Measurements on CdBaS2 (Pnma) find a volume of 26.38 Å³/atom (diffraction). With HSEsol, we obtain for CdBaS2 (I-42d) a volume per atom of 27.1 Å³ per atom.
Calculations on Ni3Co2V4Si3 (Amm2) with r²SCAN yield a volume per atom of 11.6 Å³ per atom.
Calculations on Cu3Ba2KAs3 (P-62m) with r2SCAN+rVV10 yield a volume per atom of 24.3 Å³ per atom.
Experiment gives TeO2 (P41212) a volume of 14.66 Å³/atom (diffraction). Calculations on TeO2 (Pca21) with r²SCAN yield a volume per atom of 15.7 Å³ per atom.
Experimentally, TiYGe (I4/mmm) has a volume of 20.85 Å³/atom (diffraction). With r²SCAN, we obtain for TiYGe (I4/mmm) a volume per atom of 21.2 Å³ per atom.
With r²SCAN, we obtain for NbSiSb (P4/nmm) a volume per atom of 18.3 Å³ per atom.
With r²SCAN, we obtain for Al3BO6 (P-1) a volume per atom of 8.2 Å³ per atom.
Calculations on TaTlF6 (P42/mcm) with r²SCAN yield a volume per atom of 18.4 Å³ per atom.
In experiments on NaNbSe2 (P63/mmc), the volume is 20.10 Å³/atom (diffraction). With r2SCAN+rVV10, we obtain for NaNbSe2 (P63/mmc) a volume per atom of 20.1 Å³ per atom.
Experimentally, AlPO4 (P3121) has a volume of 12.86 Å³/atom (diffraction). Calculations on aluminium orthophosphate (Cc) with r2SCAN0 yield a volume per atom of 13.4 Å³ per atom.
With r²SCAN, we obtain for LiV3O6 (P21/c) a volume per atom of 9.3 Å³ per atom.
In experiments on KVF3 (Pm-3m), the volume is 14.10 Å³/atom (diffraction). Calculations on potassium vanadium trifluoride (Cmc21) with r2SCAN+U yield a volume per atom of 14.7 Å³ per atom.
Experimentally, FeO2 (P1) has a volume of 14.21 Å³/atom (diffraction). With r2SCAN+U, we obtain for iron dioxide (C2/m) a volume per atom of 11.6 Å³ per atom.
With r2SCAN+rVV10, we obtain for TaPO2N2 (Fdd2) a volume per atom of 10.1 Å³ per atom.
With r²SCAN, we obtain for Rb2K8O5 (I4/m) a volume per atom of 22.4 Å³ per atom.
With r2SCAN+U+rVV10, we obtain for Mn5Na4O10 (C2/m) a volume per atom of 10.8 Å³ per atom.